{"formula": "cubic platinum dibismuthide", "expt.": "band gap = 0 eV (a metal, no gap)", "xc": "AM05", "calculated energy band gap [eV]": 0.00}
{"formula": "rhombohedral indium monotelluride", "sg": "R3m", "case": "2D sheet, 1L", "xc": "r2SCAN+D3(BJ)", "electron affinity (EA) [eV]": 3.76}
{"formula": "rhombohedral bismuth telluride", "sg": "R-3m", "case": "2D sheet, 1L", "expt.": "Bi2Te3 (R-3m): electron affinity = 5.2 eV", "xc": "PBEsol+D3", "electron affinity (EA) [eV]": 4.36}
{"formula": "cubic PaSO", "sg": "F-43m", "xc": "r²SCAN", "N(E) within ~0.4 eV of E_F [states/eV per atom]": 1.321}
{"formula": "chalcopyrite silver gallium selenide", "case": "(110)-oriented surface, 6.4 Å thin film", "xc": "HSE06@PBE", "electron affinity (EA) [eV]": 4.02}
{"formula": "trigonal Ga2PSb", "sg": "P3m1", "case": "Si on the Ga site (SiGa) (next to 3 P and 1 Sb), sublattice concentration 1/18", "xc": "GGA-PBEsol", "substitution energy E_sub [eV]": 1.26}
{"formula": "tantalum diselenide", "case": "2D sheet", "xc": "LDA", "remark": "doubtful", "N(E) within ~0.4 eV of E_F [states/eV per atom]": 0.647}
{"formula": "hexagonal zirconium monotelluride", "sg": "P-6m2", "case": "(11-20)-oriented surface, 7.6 Å thin film", "xc": "GGA-PBE", "average nearest-neighbour interatomic distance [Å]": 2.877, "slab thickness d between the centres of the outermost atoms [Å]": 6.390, "shortest interatomic distance d_min [Å]": 2.843}